Formula  Symmetry  System  Functional  Remark  Result  measured
triclinic Cr2 S5 Sn2  P1, no. 1  -  r2SCAN+rVV10  -  ρ 4.43 g/cm3; energy relative to competing phases 29 meV/atom; energy of cohesion 4.10 eV/atom  -
W3CrPt8  Pmmm  -  r2SCAN+DMFT at 600 K with a fixed double counting, paramagnetic  -  paramagnetic DMFT band gap 0.0 eV; DMFT instantaneous local magnetic moment 3.42 μ_B; local magnetic moment at long times in dynamical mean-field theory 3.03 μ_B  -
triclinic Be2 O7 Sb2  P$\bar{1}$, no. 2  -  r2SCAN meta-GGA  -  net magnetization 0.00 μB per atom  -
monoclinic Ge1 S3 Sn1  P2$_{1}$/c, no. 14  -  rev-vdW-DF2  -  cell volume per atom 24.5 A^3/atom  volume = 24.47 Å³/atom (diffraction)
orthorhombic Ba3 P4 Sc2  Pnna, no. 52  -  r2SCAN meta-GGA  -  cell volume per atom 30.8 A^3/atom  -
monoclinic In2 Se5 Tl4  P2$_{1}$/c, no. 14  temperature: 300  Boltzmann equation in r2SCAN+rVV10  -  mean relative phonon linewidth at 300 K (BTE, r2SCAN) 8.34 %  -
CuAs3  I-42d  -  r2SCAN+rVV10  -  theoretical energy gap 0.00 eV  -
monoclinic copper magnesium tin sulfide (Cu$_{2}$MgSnS$_{4}$)  Pm, no. 6  -  HSE06 hybrid DFT  -  theoretical minimum direct band gap 0.65 eV  Cu2MgSnS4 (I-42m): band gap = 1.6 eV
orthorhombic Ge1 Pd1 V1  Pnma, no. 62  -  r2SCAN meta-GGA  -  energy relative to competing phases 47 meV/atom; density of states at the Fermi level 0.17 per eV per atom  -
cubic Fe1 Ru1 Si1 Ta1  F$\bar{4}$3m, no. 216  double counting: fixed, bands: r2scan, kelvin: 600  r2SCAN+DMFT at 600 K with a fixed double counting, paramagnetic  -  paramagnetic DMFT band gap 0.0 eV; DMFT long-time local moment along one axis in the paramagnetic state, maximum over sites 0.92 μ_B; maximum instantaneous local moment along a single axis (DMFT) 1.79 μ_B  -
monoclinic Ga2 Ni2 O5  C2/m, no. 12  -  r2SCAN+U  -  theoretical energy gap 2.01 eV  -
MgNb2O4  Pbcm  -  r2SCAN meta-GGA  -  ρ 5.83 g/cm3; energy of cohesion 6.46 eV/atom  -
triclinic C1 Ca1 V1  P1, no. 1  -  r2SCAN meta-GGA  the magnetic order is undecided  net magnetization 0.01 μB per atom  -
tetragonal Ga2 Ni9 Ta1  P4/mmm, no. 123  -  r2SCAN meta-GGA  -  ρ 10.34 g/cm3; energy relative to competing phases -2 meV/atom; energy of cohesion 4.95 eV/atom; density of states at the Fermi level 0.48 per eV per atom  -
monoclinic Be23 N22 Si5  Pm, no. 6  -  diffusion Monte Carlo on cohesion (with LDA's fixed nodes)  -  atomisation energy per atom calculated with diffusion QMC 5.38 eV/atom  -
tetragonal Ga1 Sb1 Sn2  P$\bar{4}$2$_{1}$m, no. 113  -  r2SCAN+rVV10  -  formation energy per atom -0.07 eV/atom  -